First-principles data

Within HSE06 with spin-orbit coupling, Cu<sub>2</sub>BaTe<sub>2</sub> (Pnma, no. 62) is found to have a ΔE<sub>g</sub> (smallest vertical gap minus band gap, HSE06 with SOC) of 0.00 eV and a HSE06 band gap reduction due to spin-orbit coupling of 0.19 eV.

WIr2 (Cmcm) was studied in r²SCAN, where its calculated density equals 21.53 g/cm3, its ΔE vs. competing phases equals 23 meV/atom, its atomisation energy per atom equals 7.75 eV/atom and its DOS at the Fermi level equals 0.59 per eV per atom.

Within GW (G0W0@r2SCAN), Er<sub>2</sub>BaSe<sub>4</sub> (Pnma, no. 62) (start: r²SCAN) (remark: 4f levels left out) is found to have a computed band-gap energy of 2.8 eV.

Within HSE, As<sub>4</sub>P<sub>7</sub> (C2/c, no. 15) is found to have a computed E<sub>g</sub> (direct) of 1.54 eV and a computed E<sub>gap</sub> with SO coupling of 1.39 eV.

Within r2SCAN+rVV10, K2HgSiTe4 (I-42m) is found to have a net magnetic moment μ of 0.0 μB/atom.

Within HSE, Zn<sub>5</sub>Be<sub>3</sub>As<sub>4</sub>I<sub>4</sub> (P1, no. 1) is found to have a computed band-gap energy of 3.0 eV.

Within HSE, PbZn(BO3)2 (R-3) is found to have a computed E<sub>g</sub> (direct) of 3.52 eV and a computed E<sub>gap</sub> with SO coupling of 3.03 eV.

Within RPBE, AlReGe (110) (P4/nmm, no. 129) (slab: large) is found to have an E<sub>ads</sub>(Cl) from RPBE of -1.22 eV, a RPBE-calculated adsorption energy E<sub>ads</sub> for OH of -0.48 eV and an E<sub>ads</sub>(Cl) − E<sub>ads</sub>(OH) (RPBE) of -0.74 eV.

Within r²SCAN, MgB<sub>2</sub>C<sub>2</sub> (001) (P222<sub>1</sub>, no. 17) is found to have a r2SCAN E<sub>ads</sub>(CH<sub>4</sub>, molecular) of -0.32 eV.

Ni<sub>11</sub>Zr<sub>36</sub>N<sub>12</sub>I (001) (Pmm2, no. 25) (spin polarization neglected) was studied in r²SCAN, where its surface energy equals 2.0 J/m².

Sn<sub>2</sub>Cs<sub>2</sub>O<sub>3</sub> (I2<sub>1</sub>3, no. 199) was studied in r2SCAN+rVV10, where its mean atomic volume equals 25 Å3/atom. Experiment gives Sn2Cs2O3 (Pnma) a volume of 26.63 Å³/atom (diffraction).

BaZn2(AsO4)2 (R-3) was studied in r²SCAN, where its net magnetic moment μ equals 0.0 μB/atom.

Mo<sub>6</sub>ThS<sub>8</sub> (11-20) (R-3, no. 148) was studied in RPBE, where its RPBE-calculated adsorption energy E<sub>ads</sub> for CO equals -0.99 eV.

Within r²SCAN, ThGeTe (I4/mmm, no. 139) is found to have a net magnetic moment μ of 0.0 μB/atom.

RhPdTe<sub>3</sub> (P6<sub>3</sub>mc, no. 186) was studied in r2SCAN+rVV10, where its formation energy equals -0.4 eV/atom.

Within r²SCAN, Pt<sub>8</sub>Pd<sub>4</sub>NiSc (12-1) (P-1, no. 2) is found to have a vacuum work function of 5.2 eV.

EuCu11SiO4(PO4)3 (Cm) was studied in r2SCANh (remark: the magnetic order is undecided), where its net magnetic moment μ equals 0.2 μB/atom.

Within r²SCAN, Sn<sub>4</sub>Ni<sub>3</sub> (001) (C2/m, no. 12) is found to have an E<sub>ad</sub> of F using r²SCAN of -0.60 eV.

HgPd<sub>5</sub>RuNiSc<sub>8</sub> (P4/nmm, no. 129) was studied in r²SCAN, where its B<sub>0</sub> equals 113 GPa.

SnLa<sub>2</sub>O (211) (I-42d, no. 122) was studied in r²SCAN, where its surface energy equals 0.7 J/m².

Within r²SCAN, the point defect H<sub>i</sub> in Co<sub>2</sub>FeGe<sub>4</sub> (C2/m, no. 12) (remark: in a cell of 14 atoms, may include the filling of a band) is found to have a binding energy for single-H insertion of -0.12 eV.

Within r²SCAN, TiZn<sub>4</sub>Mg<sub>11</sub>S<sub>16</sub> (100) (Fmm2, no. 42) is found to have a surface energy of 0.5 J/m².

TlIn16Se7S16 (Pmm2) (no spin) was studied in HSEsol, where its formation energy equals -0.6 eV/atom.

Al<sub>2</sub>MnSi (P4/nmm, no. 129) was studied in r²SCAN, where its mean atomic volume equals 13 Å3/atom.

AcTe<sub>3</sub> (P2<sub>1</sub>/m, no. 11) was studied in r2SCAN+rVV10, where its formation energy equals -1.1 eV/atom.

LuScO<sub>3</sub> (lutetium scandium oxide) (P-1, no. 2) was studied in r²SCAN, where its calculated density equals 6.91 g/cm3, its ΔE vs. competing phases equals 17 meV/atom and its atomisation energy per atom equals 7.22 eV/atom.

Within r²SCAN, Zn<sub>2</sub>SiO<sub>5</sub> (211) (Imm2, no. 44) (remark: may be polar) is found to have a surface energy of 1.1 J/m².

Within r2SCAN+rVV10, the (22-1) surface of BiZnHf2Ti3NbO16 (P-1) is found to have a semi-local DFT ionization potential (IP) of 7.23 eV and a χ (semilocal DFT) of 5.57 eV.

Within r²SCAN, interstitial H in tetragonal Fe3B (I-4) (remark: in a cell of 32 atoms) is found to have a binding energy for single-H insertion of -0.33 eV and a V(host + one H atom) − V(host) of 3.1 Å3.

Ga<sub>2</sub>Co<sub>3</sub>Y (P6/mmm, no. 191) was studied in the learned potential PET-OMATPES, at its own relaxed structure and not DFT's, where its equilibrium volume predicted by a machine-learned interatomic potential equals 14.60 Å3/atom, its MLIP formation energy (MLIP-relaxed structures) equals -0.311 eV/atom and its MLIP energy above competing phases (MLIP-relaxed structures) equals 81 meV/atom.

Within r²SCAN, Sr3LaAl8 (R3m) is found to have a mean atomic volume of 23 Å3/atom.

Within HSE, Al<sub>4</sub>GaAs<sub>5</sub> (P2<sub>1</sub>, no. 4) is found to have a computed band-gap energy of 2.2 eV.